DFT results

[HSE06] Cd2HgSe2Te [No. 156]: theoretical bandgap = 0.43 eV
[optPBE-vdW] CrCo5Ga4 [P4/mmm]: theoretical bandgap = 0.00 eV
[HSE06] MnPd3Pt2 [No. 5] (remark: not the ground state): theoretical bandgap = 0.00 eV
[r²SCAN] (101)-oriented rubidium hexachlorotellurate surface [No. 87], 17.7 Å thin film: theoretical bandgap = 2.85 eV; vs expt.: bulk Rb2TeCl6 (Fm-3m): optical gap = 2.38 eV (300 K, diffuse reflectance)
[HSE06] (010)-oriented Ag2Al surface [No. 11], 8.9 Å thin film: theoretical bandgap = 0.00 eV
[r²SCAN] (11-20)-oriented Cu2FeAlO4 surface [No. 164], 4.2 Å thin film (remark: doubtful: the cell's symmetry or starting geometry may have kept it from a lower structure): theoretical bandgap = 0.00 eV
[PBEsol] CoNiIr2 [No. 123]: theoretical bandgap = 0.00 eV
[LDA] (110)-oriented RhBi4 surface [No. 125], 13.3 Å thin film: theoretical bandgap = 0.00 eV; vs expt.: bulk RhBi4 (hexagonal): band gap = 0 eV (a metal, no gap)
[r²SCAN] (10-10)-oriented Au5Ag surface [No. 189], 4.3 Å thin film: theoretical bandgap = 0.00 eV
[r2SCAN+D3(BJ)] (100)-oriented W2IrRh surface [No. 139], 3.9 Å thin film: theoretical bandgap = 0.00 eV
[PBEsol] Y3Au4Ga2 [C2/m], (110) surface, 8.2 Å film: theoretical bandgap = 0.00 eV
[HSE06] Ti2Ni3Cu3 [R32], (10-10) surface, 3.9 Å film: theoretical bandgap = 0.00 eV
[HSE06] yttrium orthophosphate [No. 180]: theoretical bandgap = 6.30 eV; vs expt.: YPO4 (I41/amd): optical gap = 8.55 eV (powder, 7 K, exciton peak in VUV luminescence excitation spectrum)
[LDA] BaSi2 [P4332], (001) surface, 11.7 Å film: theoretical bandgap = 0.00 eV; vs expt.: bulk BaSi2 (orthorhombic): band gap = 1.3 eV (polycrystal, resistivity vs temperature)
[HSE06] (010)-oriented Y6BiSe5 surface [No. 12], 6.1 Å thin film: theoretical bandgap = 0.00 eV
[HSE12] Ba4SbBr5 [No. 12]: theoretical bandgap = 2.58 eV
[HSE06] Sn2AgAu3In2Bi2 [No. 156]: theoretical bandgap = 0.00 eV
[HISS] ZrSn4S10 [No. 12]: theoretical bandgap = 2.03 eV
[LDA] (110)-oriented Mg8La surface [No. 139], 6.8 Å thin film: theoretical bandgap = 0.00 eV
[HSE06] (11-20)-oriented SrCuAs surface [No. 187], 4.2 Å thin film: theoretical bandgap = 0.91 eV
[GW (G0W0@r2SCAN)] (100)-oriented IrAsTe surface [No. 14], 12.4 Å thin film: theoretical bandgap = 1.01 eV
[HSE06] Y4AlZn5 [No. 38]: theoretical bandgap = 0.00 eV
[HSE06] (100)-oriented BaIr2Sn2 surface [No. 129], 4.5 Å thin film: theoretical bandgap = 0.00 eV
[r2SCAN+SOC] (110)-oriented Ca3Pt4Ga2 surface [No. 12], 7.8 Å thin film: theoretical bandgap = 0.00 eV